| crystal | symmetry | expt. | functional | remark | formation enthalpy [eV/atom] |
|---|---|---|---|---|---|
| B27 iron monoboride | - | formation enthalpy -71.13 kJ/mol (298 K) | LAK | - | -0.1 |
| magnesium plumbide | Fm-3m | formation enthalpy -52.72 kJ/mol (antifluorite, 300 K) | r²SCAN | - | -0.2 |
| ZrIr | Pm-3m | - | r2SCAN0 | - | -1.0 |
| A15 AlMo3 | - | - | OFR2 | - | -0.2 |
| BrFeO5Te2 | P2_1/c | - | r2SCAN+U+rVV10 | - | -1.2 |
| pyrochlore silver antimonate | - | - | revPBE | - | -0.8 |
| L21-AlNi2Ti | - | - | LAK | - | -0.6 |
| spinel magnesium chromite | - | formation enthalpy -1783.6 kJ/mol (picrochromite, 298.15 K) | PBE | - | -2.2 |
| CuHgO6Se2 | P2_1/c | - | PBE | it relaxed far from the starting structure | -0.6 |
| Y3Ga5O12 | Ia-3d | - | BEEF-vdW | - | -2.6 |
| HoAu2 | I4/mmm | - | SCAN | - | -1.1 |
| AlC3Nb4 | P6_3/mmc | - | r2SCAN+D4 | - | -0.7 |
| B2 RuTi | Pm-3m | formation enthalpy -154 kJ/mol (by calorimetry) | revPBE | - | -0.7 |
| potassium hexaboride | Pm-3m | - | RPBE | - | 0.0 |
| L12 Pd3Sn | Pm-3m | - | HSE06 | - | -0.6 |
| tetraindium triselenide | Pnnm | - | LDA | - | -0.4 |
| tetragonal Br5CsPb2 | - | - | HSE06 | - | -1.3 |
| antimony trifluoride | Ama2 | formation enthalpy -915.5 kJ/mol (orthorhombic, 298 K) | vdW-DF-cx | - | -2.3 |
| ZrW2O8 | P213 | - | r2SCAN0 | - | -2.6 |
| BaHgSe2 | Pmc2_1 | - | r2SCAN+D4 | - | -1.4 |
| rhombohedral perovskite cesium germanium iodide | - | - | r2SCAN+rVV10, corrected for spin-orbit coupling | - | -0.9 |
| benitoite-type BaO9Si3Ti | - | - | PBE0 | - | -3.1 |
| yttrium barium copper oxide | Pmmm | formation enthalpy -2660 kJ/mol (solution calorimetry) | HSEsol | - | -1.9 |
| InSb2S4Cl | C2/m | - | SCAN | - | -0.6 |